{"formula": "Ir7Ag", "sg": "Fmm2", "xc": "PET-OMat-S (machine-learned potential)", "bulk modulus B0 [GPa]": 294}
{"formula": "CsTlIn2Cl4", "sg": "P2/m", "case": "lattice fixed to that of RbTlIn2Cl4", "xc": "r2SCAN", "bulk modulus B0 [GPa]": 25}
{"formula": "NiCo6Pt", "sg": "P-6m2", "xc": "PBEsol", "bulk modulus B0 [GPa]": 246}
{"formula": "HfPdMnGa", "sg": "F-43m", "xc": "HSE06", "bulk modulus B0 [GPa]": 171}
{"formula": "KNaLiCu3P2", "sg": "R3m", "xc": "PBEsol", "bulk modulus B0 [GPa]": 37}
{"formula": "MgInB4", "sg": "P6/mmm", "xc": "PET-MAD-S 1.6 (machine-learned potential)", "remark": "doubtful: it relaxed to a cell whose proportions differ from the given one's by over 8%", "bulk modulus B0 [GPa]": 147}
{"formula": "Be4FeSi", "sg": "F-43m", "xc": "PBEsol", "bulk modulus B0 [GPa]": 181}
{"formula": "ordered AlP0.2Sb0.8", "sg": "I-4", "case": "at a pressure of 3 GPa", "xc": "r2SCAN", "bulk modulus B0 [GPa]": 74}
{"formula": "Ga6BAs7", "sg": "R3m", "xc": "MACE-MPA-0 (machine-learned potential)", "bulk modulus B0 [GPa]": 70}
{"formula": "MnPt3Ni4", "sg": "P4/mmm", "xc": "LDA", "remark": "not the ground state; doubtful: the cell isn't fully relaxed", "bulk modulus B0 [GPa]": 143}
{"formula": "SrGeF", "sg": "R-3m", "xc": "LDA", "bulk modulus B0 [GPa]": 69}
{"formula": "Ba3SnO5", "sg": "P-43m", "xc": "MACE-MPA-0 (machine-learned potential)", "remark": "doubtful: the cell is unstable against strain in DFT", "bulk modulus B0 [GPa]": 66}
{"formula": "BaRu2SbP", "sg": "I4mm", "case": "lattice fixed to that of BaRu2AsP", "xc": "r2SCAN", "bulk modulus B0 [GPa]": 108}
{"formula": "CsMg2Cd2As3", "sg": "P-4m2", "xc": "PET-MAD-S 1.6+D3(BJ) (machine-learned potential)", "bulk modulus B0 [GPa]": 32}
{"formula": "Sr3Bi2S4Te2", "sg": "R-3m", "xc": "rVV10", "bulk modulus B0 [GPa]": 40}
{"formula": "Nb3MnO6", "sg": "P6322", "xc": "MACE-MPA-0 (machine-learned potential)", "bulk modulus B0 [GPa]": 126}
{"formula": "Ca2BiI", "sg": "R-3m", "xc": "r2SCAN", "bulk modulus B0 [GPa]": 26}
{"formula": "Al6TeSe2S3", "sg": "P3m1", "xc": "MACE-MPA-0+D3(BJ) (machine-learned potential)", "bulk modulus B0 [GPa]": 33}
{"formula": "TaFe4Hg", "sg": "F-43m", "case": "lattice fixed to that of TaFe4Zn", "xc": "r2SCAN", "bulk modulus B0 [GPa]": 222}
{"formula": "cubic zirconium nitride", "xc": "rev-vdW-DF2", "bulk modulus B0 [GPa]": 261, "experiment": "bulk modulus = 248 GPa"}
{"formula": "Hg2Cd2S3Se", "sg": "P4/mmm", "xc": "MACE-MPA-0 (machine-learned potential)", "bulk modulus B0 [GPa]": 65}
{"formula": "ordered RuAs1.5P0.5", "sg": "Pm", "xc": "PET-OMAD-S (machine-learned potential)", "bulk modulus B0 [GPa]": 159}
{"formula": "Sr2AsI", "sg": "R-3m", "xc": "HSE06", "bulk modulus B0 [GPa]": 28}
{"formula": "Cr4N", "sg": "Pm-3m", "xc": "r2SCAN", "bulk modulus B0 [GPa]": 298}
{"formula": "Zr6CBi", "sg": "R-3", "case": "on the lattice of Zr6CSb", "xc": "HSE06", "bulk modulus B0 [GPa]": 122}
{"formula": "Ni5InP", "sg": "P4/mmm", "xc": "SevenNet-l3i5 (machine-learned potential)", "bulk modulus B0 [GPa]": 167}
{"formula": "C15 ScIr2", "case": "lattice fixed to that of UIr2", "xc": "CHGNet 0.3.0 (machine-learned potential)", "bulk modulus B0 [GPa]": 190}
{"formula": "MnFe3In4", "sg": "P4/mmm", "xc": "r2SCAN+rVV10", "remark": "doubtful: it relaxed to a cell whose proportions differ from the given one's by over 8%", "bulk modulus B0 [GPa]": 94}
{"formula": "SrCdS2O8", "sg": "R-3", "case": "lattice fixed to that of SrMgS2O8", "xc": "r2SCAN", "bulk modulus B0 [GPa]": 96}
{"formula": "ZrGaZn2", "sg": "I4/mmm", "xc": "PET-OMAD-S (machine-learned potential)", "bulk modulus B0 [GPa]": 93}
{"formula": "CaZnGa3", "sg": "I-4m2", "xc": "PET-MAD-S 1.6 (machine-learned potential)", "bulk modulus B0 [GPa]": 59}
{"formula": "CoIrSi", "sg": "P63/mmc", "xc": "SevenNet-l3i5 (machine-learned potential)", "bulk modulus B0 [GPa]": 280}